First-principles data

Ca6BiO8 [Fm-3m] by r2SCAN → magnetic moment at the Bi site 0.05 Bohr magnetons
SiH [P-3m1] by r2SCAN+rVV10 → average Si Bader charge 0.66 e, average H Bader charge -0.66 e
ZrNiF6 [R-3] by r2SCAN+U → average Ni Bader charge 1.55 e, average Zr Bader charge 2.91 e, average F Bader charge -0.74 e
Zr3CoAl3Ge2 [P-62m] by r2SCAN → volume-normalised absorption cross-section of a small spherical particle in water over 400–700 nm 11 μm²/μm³, volume-normalised absorption cross-section of a small spherical particle in water over 700–1350 nm 3.7 μm²/μm³
NbSbO5 [C2/c] by HSE06 → calculated band gap 3.83 eV
RuAg6F12 [R-3] by r2SCAN shifted to the HSE06 gap → refractive index for 589 nm light polarised normal to the c axis 1.18, index of refraction along c at a wavelength of 589 nm 1.47
Na2SnC4O8 [C2/c] by r2SCAN → mean atomic volume 12.6 Å3/atom; vs expt.: volume 12.73 Å³/atom (diffraction)
Rb2PtI6O18 [R-3] by r2SCAN → electron effective mass in the ab plane 16 mₑ, electron effective mass along c 22 mₑ
NiCoP6 [C2/m] by r2SCAN → interband part of Im ε(ω) at a photon energy of 0.5 eV 27, interband part of Im ε(ω) at a photon energy of 0.75 eV 11, interband part of Im ε(ω) at a photon energy of 1 eV 8.0, interband part of Im ε(ω) at a photon energy of 1.25 eV 6.8, interband part of Im ε(ω) at a photon energy of 1.5 eV 6.5, interband part of Im ε(ω) at a photon energy of 2 eV 11
Y3LaTe4 [Cmmm] by r2SCAN+rVV10 → volume-normalised absorption cross-section of a small spherical particle in water over 400–700 nm 27 μm²/μm³, volume-normalised absorption cross-section of a small spherical particle in water over 700–1350 nm 18 μm²/μm³
Ga5In [P4/mmm] by r2SCAN → dNN(Ga–Ga) 2.88 angstrom, dNN(In–In) 3.08 angstrom
PdRh3Sr2As4 [P-4m2] by r2SCAN → mean atomic volume 19.1 Å3/atom
ordered Ba0.5Sr0.5As2 [Pm] by HSE06 → calculated band gap 0.00 eV
Lu7Pd2Te2 [Imm2] by r2SCAN → elastic tensor component C44 29.8 GPa, elastic tensor component C55 36.9 GPa, elastic tensor component C66 47.7 GPa
Co2Fe5 [P-1] by r2SCAN → magnetic moment at the Co site 2.01 Bohr magnetons
perovskite FeTiO3 [Pnma] by r2SCAN+U → mean Fe spin magnetic moment including the spin polarization it induces 4 Bohr magnetons